Computed values

Crystal & Space group & Case & Method & Remark & Atomic volume [Å³/atom] & experiment \\
\hline
Tl$_2$MgZnH$_6$ & Fm-3m & - & PET-MAD-S 1.6 (machine-learned potential) & - & 12.3 & - \\
1H-CaAlSi & P-6m2 & +1.5% (0001) biaxial strain & MACE-MPA-0 (machine-learned potential) & - & 22.8 & - \\
Ta$_5$Ge$_3$ & I4/mcm & - & r2SCAN & - & 16.5 & - \\
GeSi$_2$N$_4$ & P2$_1$/m & -1% (001) biaxial strain & PET-OMat-S (machine-learned potential) & - & 11.1 & - \\
LiGa & Fd-3m & - & PBEsol & doubtful & 14.6 & volume = 14.54 Å³/atom (diffraction) \\
BaZrGa$_2$Pb$_2$ & Amm2 & - & PET-OMat-S (machine-learned potential) & - & 29.1 & - \\
TaNb$_2$N$_3$ & Immm & at 6 gigapascals & PBE & - & 10.6 & - \\
TaWMo$_2$S$_8$ & Pmm2 & - & PBE+D3(BJ) & - & 17.6 & - \\
Sn$_2$Mo$_2$S$_7$Se & P3m1 & +1% axial strain in the [11-20] direction & LDA & - & 19.2 & - \\
LiCuInS$_3$ & Imm2 & - & PBE & - & 19.3 & - \\
Al$_4$NP$_2$As & Amm2 & at 8 gigapascals & PET-OMAD-S (machine-learned potential) & - & 16.7 & - \\
Co$_3$Pd & Imm2 & NM calculation & PBE & - & 11.7 & - \\
Zn$_2$SSe & P3m1 & +1.5% axial strain in the [11-20] direction & AM05 & - & 21.1 & - \\
NaCl-type thorium monosulphide & - & - & PBEsol & - & 22.6 & volume = 22.93 Å³/atom (diffraction) \\
GeSiO$_4$ & Imm2 & - & rigid-ion Morse (force field) & - & 19.6 & - \\
La4Mn3FeSi4 & Pmm2 & -3% biaxial strain in the (001) plane & PET-OMat-S (machine-learned potential) & - & 20.3 & - \\